PBEsol gives cubic Sc2Ti2O7 (space group Fd-3m, cubic) (under an applied pressure of 8 GPa) an atomic volume of 10.2 Å^3/atom.
optB88-vdW predicts that triclinic Cu2HgSiS2TeSe (space group P1, triclinic) (remark: doubtful) has a harmonic mean of the directional hole effective masses of 0.713 m_e.
SCAN+rVV10 gives orthorhombic magnesium tetraboride (space group Pnma, orthorhombic) (+2.4% (100) biaxial strain) a harmonic mean of the directional hole effective masses of 0.345 m_e.
DD-r²SCANH predicts that Rb5RhSO2 (space group P4/mmm) has a calculated band gap of 3.69 eV.
MACE-MPA-0 (machine-learned potential) gives V3Cr5 (space group P4/mmm) an E_form of -0.07 eV atom⁻¹.
PET-MAD-S 1.6 (machine-learned potential) gives triclinic CaAg2PbSSe3 (space group P1, triclinic) (under an applied pressure of 1 GPa) an atomic volume of 25.0 Å^3/atom.
r²SCAN gives orthorhombic MnAl6 (uniaxial strain ∥ [010]: -0.8%) an a-axis lattice constant of 7.487 Å, a cell parameter along the b axis of 6.353 Å, a c lattice constant of 8.761 Å, a density of 3.456 g/cm^3, a mean nearest-neighbour (NN) spacing of 2.476 Å and a shortest Mn nearest-neighbour distance of 2.405 Å. Experimentally, MnAl6 (Cmcm) has a = 7.552, b = 6.498, c = 8.87 Å (on the paper's own axes). Experimentally, unstrained MnAl6 (Cmcm) has a density of 3.3065 g/cm³ (single crystal, contains slight Zn, Zn0.03Mn0.96Al6, X-ray density).
r²SCAN+rVV10 predicts that triclinic W2Se3I2Br2 (space group P1, triclinic) has a mean density of states in a window of roughly ±0.4 eV centred on EF of 0.512 states/eV per atom.